DFT results

Formula	Space group	Functional	V/N [A^3/atom]	expt.
rhombohedral InSb₂Se₄Br	R3m	r²SCAN+rVV10	28	InSb2Se4Br (C2/m): volume 27.35 Å³/atom (293 K, diffraction)
tetragonal Hg₂GeS₄	P4̄2m	DFT (r2SCAN)	25	-
Al2O3	Pbcn	DFT (r2SCAN)	8	Al2O3 (R-3c): volume 8.48 Å³/atom (diffraction)
TlGaS2	I4/mcm	hybrid DFT (HSE06)	24	-
tetragonal ordered CuIn₀.₅Ga₀.₅S₂	I4̄	DFT (r2SCAN)	20	-
NiCr2Se2S2	C2/m	hybrid DFT (HSE06)	18	-
Nd2Ge2O7	P21/c	DFT (r2SCAN)	13	-
SnGeS3	Ima2	r²SCAN+rVV10	24	SnGeS3 (P21/c): volume 24.47 Å³/atom (diffraction)